Formula, Space group, System, Method, Remark, Result, lab value
BaSrZr2O6, P4/mmm, -, rSCAN, -, average volume per atom 15 Å³/atom, -
cubic perovskite CaRuO3, -, -, r2SCAN, -, magnetic moment 0.4 μ_B/atom, -
SnBiSbSe4, -, 2D slab, r2SCAN, doubtful, CBM depth below vacuum 4.9 eV, -
CdZn3S3Se, P3m1, +3% (0001) biaxial strain, WC, -, computed band gap 1.2 eV, -
Cd2AsBr, R3m, -, LDA, -, ΔEf -0.3 eV/atom, -
In2SeS, R3m, -, HSE06@PBE, -, "computed direct gap Eg,dir 1.133 eV", -
Ga3PAsSb, Imm2, -1.2% uniaxial strain parallel to [001], PET-MAD-S 1.6 (machine-learned potential), -, average volume per atom 24 Å³/atom, -
HfTiS2Se2, -, "2D slab, uniaxial Δa/a0 = +0.5%, with a the shortest lattice vector", r2SCAN, -, lattice parameter a 3.628 Å; unit cell dimension b 6.229 Å; average nearest-neighbour interatomic distance 2.504 Å; thickness d from the bottommost to the topmost atom 2.975 Å; smallest first-neighbour distance of sulfur 2.451 Å; longest S–X distance (X = first-shell neighbor) 2.511 Å, -
cubic SrTiO3, Pm-3m, +4.5% biaxial strain in the (001) plane, rigid-ion Morse (force field), -, total energy per atom referenced to zero strain 34.15 meV atom⁻¹; average of the two in-plane principal stresses (tension taken as positive) 9.382 GPa, -
CdZn4Se5, I-4m2, -3% uniaxial strain along [001], PBE, -, "computed direct gap Eg,dir 0.941 eV", "Cd0.2Zn0.8Se (alloy, zincblende, F-43m): band gap 2.37 eV (film, 300 K, spectroscopic ellipsometry)"
In3GaTe2Se2, P3m1, +1% uniaxial strain parallel to [1-100], LDA, -, average volume per atom 30 Å³/atom, -
Ag3BiS3, R3c, -, MS2, -, hole effective mass (harmonic mean over directions) 0.471 m_e, -
AgBaF3, Pm-3m, -, PET-MAD-S 1.6 (machine-learned potential), -, average volume per atom 18 Å³/atom, -
Al4Se3S, P3m1, on the lattice of Ga4Se3S, PBE+D3(BJ), without LO-TO splitting, highest phonon wavenumber at q = 0 (without LO–TO splitting) 467 cm-1, -
Ta3WC4, C2/m, "C2/m ordered phase, 46% dissimilar pairs", MACE-MPA-0 (machine-learned potential), -, ΔEf -0.4 eV/atom, -
BaVN2O8, C2/m, -, PBE+U, -, ΔEf -1.4 eV/atom, -
ScFe3Pt3P4, Amm2, spins ferromagnetic, PBE, -, ΔEf -0.7 eV/atom, -
Ru2Ge, P6_3/mmc, pressurized to 4.5 GPa, r2SCAN, -, lattice parameter a 4.279 Å; length of lattice vector c 5.210 Å; volumetric mass density 11.04 g/cc; average nearest-neighbour interatomic distance 2.516 Å; Ru-site bond distance averaged over the first neighbor shell 2.724 Å, -
HgZn3Te4, P3m1, -, PBE, doubtful: the gap is so narrow that the bands may be inverted, hole effective mass (harmonic mean over directions) 0.105 m_e, -
Ti3Ta3Al2C4, P3m1, +0.5% (10-10) biaxial strain, PBE, -, N(E) within ~0.4 eV of EF 0.321 states/eV per atom; total energy per atom referenced to zero strain 0.629 meV atom⁻¹; average of the two in-plane principal stresses (tension taken as positive) 1.994 GPa, -
WVSi2, Pmc2_1, lattice fixed to that of WTiSi2, PBE, -, average nearest-neighbour interatomic distance 2.514 Å; mean distance between the vanadium site and the 7 closest atoms 2.587 Å, -
zinc-blende ZnTe, -, +1.5% (001) biaxial strain, PBEsol, -, volumetric mass density 5.664 g/cc; average nearest-neighbour interatomic distance 2.639 Å; smallest first-neighbour distance of zinc 2.639 Å; longest Zn–X distance (X = first-shell neighbor) 2.639 Å; perpendicular strain ε⊥ along the (001) normal -1.704 %, "unstrained ZnTe (zinc blende, F-43m): density 5.54 g/cm³"
wurtzite AlN, P63mc, "-2.4% uniaxial strain along [11-20], other dimensions held", r2SCAN+D3(BJ), -, computed band gap 5.1 eV, unstrained AlN (P63mc): band gap 6.0 eV (direct)
CuGa5Se8, P-42m, -3.6% uniaxial strain parallel to [110], PBEsol, -, ⟨ε⊥⟩ 0.826 %, -